First-principles data

r2SCAN gives Co16 Si15 Zn1 [#225] a site magnetic moment (max.) of 0.95 Bohr magnetons, a μ_0M_s of 0.48 T, a Fermi-level spin polarization magnitude of 56 % and a lowest energy among non-FM spin configurations, referenced to FM of 78 meV per magnetic atom. r2SCAN predicts that As1 Hf3 N1 [#63] has a V/N of 16.0 Å³/atom. r2SCAN gives Ba2 La1 Pd9 [#166] a mass density of 9.52 g/cm3, an energy above the convex hull of competing phases of 19 meV/atom, an atomisation energy per atom of 4.34 eV atom⁻¹ and a D(E_F) of 0.45 per eV per atom. r2SCAN gives Be2 Zn1 Zr2 [#127] a computed E_g of 0.00 eV. r2SCAN+D4 gives S2 Sb3 Te1 [#164] a V/N of 27.9 Å³/atom. r2SCAN predicts that a neutral La vacancy in LaPdSn2 [Cmcm] (La-rich) has a ΔE_f of 3.71 eV. r2SCAN gives Cu2 Se3 [#43] a mass density of 5.71 g/cm3, an energy above the convex hull of competing phases of 99 meV/atom, an atomisation energy per atom of 3.14 eV atom⁻¹ and a D(E_F) of 0.35 per eV per atom. the study of doping limits (r2SCAN+rVV10, against HSE06's band edges) predicts that Ba2P2S5 [Pca21] has an n-type pinning energy below the CBM of 1.18 eV, a lowest Fermi level attainable by p-type doping, referenced to the VBM of 0.94 eV and a doping limit (lesser of n-type and p-type) of 0.94 eV. r2SCAN gives Al3 Mn2 Pa3 [#12] a formation enthalpy of -0.23 eV atom⁻¹. HSE06 predicts that HoSc(BO3)2 [R-3] has a mass density of 5.02 g/cm3 and an energy above the convex hull of competing phases of 16 meV/atom. r2SCAN predicts that Be15 S8 Se8 Sn1 [#42] has a r2SCAN electronic dielectric constant of 5.88. band alignment in G0W0 (on r2SCAN's bands) gives the Nb1 O4 Sn1(010) surface [#8] (against: water) a G0W0 driving force for photocatalytic hydrogen evolution at pH 7 of -0.36 eV, an E(O2/H2O) − E_VBM (G0W0, pH 7) of 1.52 eV and a minimum band-edge margin for straddling the water redox potentials at neutral pH at the G₀W₀ level of -0.36 eV. DD-RSH-CAM, as a correction to r2SCAN predicts that the tetragonal LiYF4(112) surface (remark: about 0.5 eV more on a face of like energy) has an ionisation energy (DD-RSH-CAM) of 13.42 eV and an E_vac − E_CBM (DD-RSH-CAM) of -0.78 eV. r2SCAN, against HSE06's band edges gives a Se_i center in N5 Ta3 [#63] a donor level below the CBM of 1.02 eV. r2SCAN+rVV10 predicts that C15 YIr2 [#227] has a mass density of 14.82 g/cm3, an atomisation energy per atom of 7.36 eV atom⁻¹ and a D(E_F) of 0.522 per eV per atom. r2SCAN+U predicts that Li2 O3 V1 [#63] has a shear modulus of 52 GPa and a Young's modulus E of 131 GPa. HSE06, as a correction to r2SCAN+rVV10 predicts that the zinc blende InP(110) surface [#216] has a HSE06 ionization potential of 5.56 eV and an electron affinity χ calculated with HSE06 of 3.96 eV. When it is measured, the ionisation energy is 5.85 eV ((110) face, photoemission) and the electron affinity is 4.38 eV (single crystal, (110) face, photoelectric threshold minus gap). RPBE gives the Al1 Fe3 Pt4(112) surface [#47] a DFT-RPBE adsorption energy E_ads of O of 0.008 eV. an estimate of Ce³⁺'s light (PBEsol ΔSCF and a learned potential's force constants, scaled to measurement) predicts that Gd2ICl5 [Pm] has an estimated Ce³⁺ 5d→4f emission energy of 3.11 eV. r2SCAN+rVV10 predicts that Ag1 Na2 Sb1 [#63] has a computed direct band gap of 0.98 eV. r2SCAN predicts that CaAcHg2 [Fm-3m] has a V/N of 30.0 Å³/atom. r2SCAN predicts that Ag1 In1 Se2 [#166] has a lowest antisite pair formation energy of 0.49 eV. r2SCAN+rVV10 predicts that ordered Mg0.5Zn0.5S [#31] has a shear modulus of 26 GPa and a Young's modulus E of 70 GPa. r2SCAN predicts that the Mo4 O15 Pr2(101) surface [#2] has a r2SCAN molecular adsorption energy of H2 of -0.13 eV. the study of a defect (r2SCAN, along one configuration coordinate) predicts that a Rh_V center in Ba1 O21 V8 [#2] has a full width at half maximum of the defect emission at room temperature of 0.48 eV and a Huang-Rhys factor of the defect of 5.8. RPBE gives the K1 Pt2 Te3(0001) surface [#166] (remark: relaxed again to a c axis 10% longer than its try's) a *OH adsorption energy ΔE from RPBE of 1.20 eV, a *OOH adsorption energy ΔE from RPBE of 4.32 eV and a DFT-RPBE adsorption energy of OH relative to that of OOH of -3.117 eV. r2SCAN predicts that As2 Ba1 O1 Ti2 [#123] has a bulk modulus B of 80 GPa. the study of a defect (r2SCAN, against HSE06's band edges) predicts that a Pd_Zr center in monoclinic ZrO2 [#14] has an E_form (mid-gap Fermi level, growth conditions favoring the defect) of 1.81 eV. r2SCAN+rVV10 gives Ba1 Ge1 N2 [#64] (NM calculation) a V/N of 16.4 Å³/atom. r2SCAN gives B2 YRh [Pm-3m] a magnetization M of 0.00 μB/atom. r2SCAN predicts that the (101) surface of ZrPt2In7 [I4/mmm] has a γ_surf of 0.83 J m⁻². revTPSS gives an O_i center in S3 Sc4 Si1 [#139] a binding energy (BE) of one additional O atom of 2.63 eV, a relaxation volume of one O interstitial of 9.2 Å³ and a change in total magnetic moment of the cell on adding one O atom of 0.00 Bohr magnetons.